Q: What does HSE give for an ultrathin sheet of SnSSe?
A: The calculated smallest valence-to-conduction band gap at the same k-point is 1.786 eV.

Q: What does HSEsol give for cubic C (space group Fd-3m)?
A: The calculated smallest valence-to-conduction band gap at the same k-point is 6.982 eV.
When it is measured, the smallest direct gap is 7.3 eV (diamond).

Task: estimate the HSE result for CuBr-IV (space group P4/nmm) (+2.25% biaxial strain parallel to (001), zero out-of-plane strain) (remark: doubtful: a control may not isolate what it is meant to, or may not be quite as described).
Answer: calculated smallest valence-to-conduction band gap at the same k-point 2.460 eV
When unstrained CuBr (F-43m) is measured, the band gap is 3.0 eV.

Q: What does GGA-PBE give for Ba2ZrSnO6 (space group Fm-3m) (at 6 GPa)?
A: The calculated smallest valence-to-conduction band gap at the same k-point is 4.318 eV.
Experiment gives BaZr0.5Sn0.5O3 (alloy, Pm-3m) at ambient pressure a band gap of 4.2 eV (UV-vis diffuse reflectance at room temperature).

Task: estimate the HSE result for trigonal ordered Ga0.5Al0.5N (space group P3m1).
Answer: calculated smallest valence-to-conduction band gap at the same k-point 4.218 eV

Q: What does r²SCAN give for hexagonal ScInO3 (space group P63/mmc)?
A: The calculated smallest valence-to-conduction band gap at the same k-point is 2.957 eV.

Task: estimate the HSE result for sphalerite ZnTe.
Answer: calculated smallest valence-to-conduction band gap at the same k-point 1.976 eV
In experiments on ZnTe (F-43m), the band gap is 2.26 eV (298 K).

Task: estimate the GGA-PBEsol result for monoclinic ordered Mg0.375Zn0.625O (space group Cm) (-2.25% (100) biaxial strain).
Answer: calculated smallest valence-to-conduction band gap at the same k-point 1.438 eV

Task: estimate the PBE0 result for CuTaS3 (space group Pnma) (-1.2% biaxial strain in the (001) plane) (remark: doubtful: the step to a band edge, which was taken from another method's bands, may not hold here).
Answer: calculated smallest valence-to-conduction band gap at the same k-point 1.771 eV
In experiments on CuTaS3 (Pnma), the optical gap is 1.0 eV (roughly, at an unstated temperature, by diffuse reflectance, on a powder).

Task: estimate the RPBE result for cubic Lu2Zr2O7 (space group Fd-3m) (lattice parameters set to Sc2Zr2O7 values).
Answer: calculated smallest valence-to-conduction band gap at the same k-point 2.264 eV

Task: estimate the HSE06@PBE result for In2PI (space group R3m) (at 2 GPa).
Answer: calculated smallest valence-to-conduction band gap at the same k-point 1.626 eV

Q: What does GW (G0W0@PBE) give for rhombohedral GeS (space group R3m) (remark: doubtful: the gap is so narrow that the bands may be crossed or inverted)?
A: The calculated smallest valence-to-conduction band gap at the same k-point is 0.138 eV.
In the lab, GeS (Pnma) shows a smallest direct gap of 1.6 eV (single crystal, room-temperature absorption).

Task: estimate the HSE06@PBE result for rhombohedral Ga2AlN3 (space group R3) (+2.4% biaxial strain parallel to (0001), zero out-of-plane strain).
Answer: calculated smallest valence-to-conduction band gap at the same k-point 3.252 eV
Experiment gives Ga2AlN3 (alloy, P63mc) a band gap of 4.09 eV (film, photoluminescence peak).

Q: What does r²SCAN give for Ca2TiSnO6 (space group Pmm2)?
A: The calculated smallest valence-to-conduction band gap at the same k-point is 3.738 eV.

Q: What does GFN1-xTB (tight binding) give for hexagonal PbSi4C7 (space group P-6)?
A: The calculated smallest valence-to-conduction band gap at the same k-point is 0.555 eV.

Q: What does HSE give for zinc-blende InAs (space group F-43m) (+5.4% shear strain between [001] and [110]) (remark: doubtful: the gap is so narrow that the bands may be crossed or inverted)?
A: The calculated smallest valence-to-conduction band gap at the same k-point is 0.071 eV.
Experiment gives unstrained InAs (zinc blende, F-43m) a band gap of 0.36 eV.

Task: estimate the HSE06@PBE result for orthorhombic SrSi2 (space group Pnma).
Answer: calculated smallest valence-to-conduction band gap at the same k-point 1.309 eV
In experiments on SrSi2 (P4132), the smallest direct gap is 0.04 eV (polycrystal, interband onset in infrared optical conductivity).

Task: estimate the r2SCAN0 result for β-Si3N4 (space group P63/m) (under an applied pressure of 9 GPa).
Answer: calculated smallest valence-to-conduction band gap at the same k-point 7.287 eV
Experiment gives Si3N4 (cubic spinel, Fd-3m) at ambient pressure a band gap of 4.8 eV (powder, soft X-ray absorption and emission spectroscopy).

Q: What does GW (G0W0@PBEsol) give for monoclinic ScGaAl2N4 (space group Pm)?
A: The calculated smallest valence-to-conduction band gap at the same k-point is 4.456 eV.

Q: What does PW91 give for rhombohedral ordered Mg0.5Zn0.5O (space group R-3m)?
A: The calculated smallest valence-to-conduction band gap at the same k-point is 2.756 eV.
As measured, Mg0.5Zn0.5O (alloy, P63mc) has a band gap of 4.5 eV (film).

Task: estimate the HSE06@PBE result for cubic BaF2 (space group Fm-3m) (lattice parameters set to SrF2 values).
Answer: calculated smallest valence-to-conduction band gap at the same k-point 9.588 eV
When unstrained BaF2 (fluorite, Fm-3m) is measured, the smallest direct gap is 11.0 eV (single crystal, Γ15-Γ1 interband transition, above exciton peak, reflection spectra).

Task: estimate the PBE0 result for 2H-PbI2 (-1.5% (0001) biaxial strain).
Answer: calculated smallest valence-to-conduction band gap at the same k-point 3.569 eV
In the lab, unstrained PbI2 (hexagonal, P-3m1) shows a band gap of 2.3 eV (300 K, direct).

Task: estimate the HSE result for cubic Y3InN4 (space group Pm-3m) (lattice parameters set to Sc3InN4 values).
Answer: calculated smallest valence-to-conduction band gap at the same k-point 1.534 eV

Q: What does HSE give for CaNa2ZrS4 (space group Pc) (on the lattice of CaCu2ZrS4)?
A: The calculated smallest valence-to-conduction band gap at the same k-point is 2.317 eV.